When ordered Sn0.25Si0.75O2 in Fmm2 is calculated with MACE-MPA-0 (machine-learned potential), the formation energy is -2.6 eV per atom.
We ran MACE-MPA-0+D3(BJ) (machine-learned potential) on HfTiO4 in P4/nbm (started as Pban) and found that its formation energy is -3.5 eV per atom. As measured, HfTiO4 (orthorhombic alpha-PbO2 type, disordered, Pbcn) has a formation enthalpy of -2034 kJ/mol (powder, 298 K, oxide-melt solution calorimetry with tabulated oxide enthalpies).
We ran SevenNet-l3i5+D3(BJ) (machine-learned potential) on In2GaN3 in Cm and found that its formation energy is -0.2 eV per atom.
We ran PBEsol on ordered MgS0.2Se0.8 in R3m and found that its formation energy is -1.2 eV per atom.
We ran PBEsol on Nb4V2C3N3 in P3m1 and found that its formation energy is -0.9 eV per atom.
When HgSO4 (mercury(II) sulfate) in F-43m is calculated with PBE, the formation energy is -0.9 eV per atom. In experiments on HgSO4 (Pmn21), the formation enthalpy is -707.4 kJ/mol, or -1.222 eV/atom (powder, standard thermochemical table).
We ran PBEsol on Li2CdSb in Fm-3m and found that its formation energy is -0.4 eV per atom.
We ran PET-OMat-S (machine-learned potential) on Al2NP in P3m1 and found that its formation energy is -0.7 eV per atom.
When K2Sn2CS in P3m1 is calculated with PBE, the formation energy is 0.1 eV per atom.
We ran PBE on CaSnO2 in Pmma (remark: doubtful: it includes the strain energy of another functional's geometry) and found that its formation energy is -1.9 eV per atom.
When Mn20Al3B6 in Fm-3m is calculated with PBE, the formation energy is -0.2 eV per atom.
When Cs2AuInI6 in P4/mmm is calculated with PET-OMat-S (machine-learned potential), the formation energy is -0.9 eV per atom.